First-principles data

When the (110) Mg5ZnGa4 surface (P4/mmm, No. 123) (film 4.7 angstroms in thickness) is calculated with DFT-LDA, the density of states within about 0.2 eV of the Fermi level is 0.350 states/eV per atom. We ran HSE on the (010) Nb2VSe4 surface (C2/m, No. 12) (film 8.6 angstroms in thickness) (remark: not the ground state) and found that its net magnetic moment is 0.43 μB per atom. We ran r²SCAN on a neutral Ga-on-Fe antisite (next to 6 Co and 2 Fe) in Fe3Co3Ga2 (Pmmm, No. 47) (32 atoms/cell) and found that its density of states within about 0.4 eV of the Fermi level is 0.520 states/eV per atom, its spin polarisation near the Fermi level is -34.95 %, its net spin moment of the cell is 44.45 μB and its largest spin moment on one atom is 2.969 μB. We ran GGA-PBEsol on Pb2Ti3O8 (C2/m, No. 12) and found that its mean electron effective mass is 1.28 electron masses. We ran DFT-LDA on S-site Te in Cu2CdSiSSe3 (Cm, No. 8) (1 out of 4) (remark: doubtful: it includes the strain energy of another functional's geometry) and found that its substitution energy is 1.19 eV. When In-site Al in Ti2InN (R-3m, No. 166) (1 out of 7) is calculated with GGA-PBEsol, the substitution energy is -0.14 eV. We ran r2SCAN+rVV10 on GeO2 (Pna21, No. 33) and found that its calculated smallest direct gap is 4.479 eV. As measured, GeO2 (rutile, P42/mnm) has a band gap of 4.68 eV (10 K, optical absorption). When Ga3PAs2 (C2221, No. 20) is calculated with HSE, the calculated band gap is 1.74 eV. When Pd substituting for Rh in EuRhAl4Si2 (P4/mmm) (1 in 4) is calculated with HSE (remark: doubtful: it includes the strain energy of another functional's geometry), the substitution energy is 0.78 eV. We ran r2SCAN+D3(BJ)-ATM+SOC on the (001) CsHg2InSe4 surface (I222, No. 23) (film 13.8 angstroms in thickness) (remark: doubtful: it includes the strain energy of another functional's geometry) and found that its surface energy is 0.20 J/m². We ran r²SCAN on Ca3PtGa3Sn2 (P-62m, No. 189) and found that its formation energy is -0.69 eV per atom. When the (11-20) W3MoC4 surface (P-6m2, No. 187) (film 5.8 angstroms in thickness) is calculated with HSE, the calculated band gap is 0.00 eV. When a freestanding sheet of ZrSSe (Pmn21, No. 31) (layer count 2) is calculated with rVV10 (remark: doubtful), the ionization potential is 6.00 eV. When a neutral missing Sb atom (site 1 of 2) in VSb2Se4 (C2/m, No. 12) (28 atoms/cell) is calculated with r²SCAN, the net spin moment of the cell is 9 μB and the largest spin moment on one atom is 2.480 μB. When the (11-20) BaOsFeO6 surface (P312, No. 149) (film 7.6 angstroms in thickness) is calculated with r²SCAN, the mean distance to the nearest neighbour is 1.900 Å, the distance between the film's outermost nuclei is 8.110 Å and the shortest distance between two atoms is 1.660 Å. When the (110) Co3CuAl4 surface (P4/mmm, No. 123) (film 4.0 angstroms in thickness) is calculated with HSE, the work function is 4.61 eV. We ran vdW-DF-cx on HgZn4S3Se2 (Imm2) and found that its volume is 22.4 Å³ per atom. When TaFe4Rh (F-43m, No. 216) is calculated with HSE, the net spin moment of the cell is 43.3 μB and the largest spin moment on one atom is 2.882 μB. When the (001) NbPtAu surface (Cmcm, No. 63) (film 4.6 angstroms in thickness) is calculated with MS1, the work function is 4.78 eV. When a neutral missing Cl atom in MgMnBi2S4Cl2 (C2/m, No. 12) (30 atoms/cell) is calculated with r2SCAN+rVV10 (remark: not the ground state), the net spin moment of the cell is 14.08 μB and the largest spin moment on one atom is 4.425 μB. When the (11-20) surface of Rh3Co4 (R-3m) (6.5 Å film) is calculated with DFT-LDA, the net magnetic moment is 1.23 μB per atom. When a neutral native Nb interstitial in SnZrNb2S8 (P2/m, No. 10) (24 atoms/cell) is calculated with SG4, the density of states within about 0.4 eV of the Fermi level is 0.483 states/eV per atom. We ran r²SCAN on P-site Ge in α-BaHfP2O8 (1 out of 6) and found that its substitution energy is 5.37 eV. We ran r2SCAN+D3(BJ) on a freestanding sheet of NbMoSe3Te (Pmn21, No. 31) (layer count 3) and found that its density of states within about 0.2 eV of the Fermi level is 0.732 states/eV per atom.